DFT (PBEsol) run on α-Ge3N4, +3% biaxial strain in the (11-20) plane finished: volume = 12.9 Å³/atom
MACE-MPA-0+D3(BJ) (machine-learned potential) run on La2Ag2Ti3O10 in I4/mmm finished: volume = 12.5 Å³/atom; vs experimental value: volume 12.43 Å³/atom (diffraction)
DFT (PBEsol) run on NiCo2S4 in Fd-3m finished: lattice constant a = 9.193 Å, density = 5.211 g/cm³, mean distance to the nearest neighbour = 2.159 Å; vs experimental value: a = 9.392 Å (spinel)
DFT-LDA run on HfSSe in P3m1, +2.25% shear strain between [1-100] and [0001] finished: energy relative to the unstrained cell = 0.497 meV/atom, shear stress = 0.331 GPa
CHGNet 0.3.0 (machine-learned potential) run on tantalum tungsten titanium nitride (TaWTi2N4) in P3m1, +0.8% uniaxial strain along [0001] finished: volume = 10.3 Å³/atom
PET-OMAD-S (machine-learned potential) run on niobium tantalum carbide (NbTaC2) in P4/mmm (remark: without LO-TO splitting) finished: top optical phonon = 606 cm-1
GLLB-SC run on cubic ZrBaO3 in Pm-3m, +2% biaxial strain in the (111) plane finished: calculated band gap = 5.81 eV; vs experimental value: unstrained ZrBaO3 (cubic perovskite, Pm-3m): band gap 4.8 eV (powder, UV-visible spectroscopy)
MACE-MPA-0 (machine-learned potential) run on Pb5Ge2Si5 in P3m1, at 8 GPa finished: volume = 24.4 Å³/atom
PET-OMAD-S (machine-learned potential) run on InB3Al2N6 in P3m1 finished: lowest optical phonon at the zone centre (negative if imaginary) = 83.15 cm⁻¹
DFT (PBE) run on NaLi6BiO6 in R-3m finished: energy of formation = -1.69 eV/atom
r2SCAN meta-GGA run on monoclinic BaBiO3 in C2/m, -0.5% uniaxial strain along [010] finished: calculated band gap = 0.28 eV
MACE-MPA-0 (machine-learned potential) run on yttrium tantalum oxide (Y3TaO7) in Cmme finished: energy relative to the C2221 structure = 258.5 meV/atom